Computed values

Sc$_{2}$Ge$_{2}$Se$_{5}$(010) (Cm), film thickness 5.5 Å
functional: r2SCAN
calculated band gap: 1.9 eV

W$_{3}$V (Immm)
functional: PBEsol
bulk modulus: 295 GPa

monoclinic Ga$_{2}$S$_{3}$, Te$_\text{S}$ center (site 2 of 3), 1-in-18 replacement
functional: HSE06
calculated widest gap near the Fermi level: 2.136 eV
calculated gap between filled and empty levels: 2.136 eV
expt.: undoped Ga2S3 (Cc): band gap 2.8 eV

Pb$_{2}$CaTe$_{3}$(11$\bar{2}$0) (P$\bar{3}$m1), film thickness 11.3 Å
functional: LDA
electron affinity: 4.1 eV

ordered GeS$_{0.25}$Se$_{0.75}$ (Pm), Ga$_\text{Ge}$ center (site 3 of 4), 12.5% Ga-doped
functional: rev-vdW-DF2
calculated widest gap near the Fermi level: 0.584 eV
calculated gap between filled and empty levels: 0.000 eV
expt.: GeS0.25Se0.75 (alloy, Pnma): band gap 1.27 eV (nanostructure, diffuse reflectance)

Sn$_{5}$AgAu$_{6}$ (Pm), Zn$_\text{Ag}$ center, 1-in-4 replacement
functional: PET-OMAD-S (machine-learned potential)
substitution energy: -0.5 eV

Hg$_{2}$Cd$_{3}$S$_{2}$Te$_{3}$(010) (Cm), film thickness 8.8 Å
functional: HSE03
ionization energy: 5.8 eV

Ni$_{3}$N (P6$_{3}$22), Zn$_\text{Ni}$ center, 1-in-18 replacement
functional: LDA
remark: doubtful: it includes the strain energy of another functional's geometry
substitution energy: 0.4 eV

IrV$_{2}$Te$_{6}$ (C2/m)
functional: PBEsol
volume: 24 Å³ per atom

Ti3InN (Pm-3m), Rh substituting for In, 1 in 8
functional: LDA
remark: doubtful: it includes the strain energy of another functional's geometry
substitution energy: -0.6 eV

Zn$_{2}$GeSi$_{2}$O$_{8}$ (C2/m), Sb$_\text{Si}$ center, 16.7% Sb-doped
functional: r2SCAN
calculated widest gap near the Fermi level: 1.536 eV
calculated gap between filled and empty levels: 0.476 eV

NiRhMg$_{4}$(100) (I422), film thickness 9.3 Å
functional: r2SCAN+rVV10
work function: 3.5 eV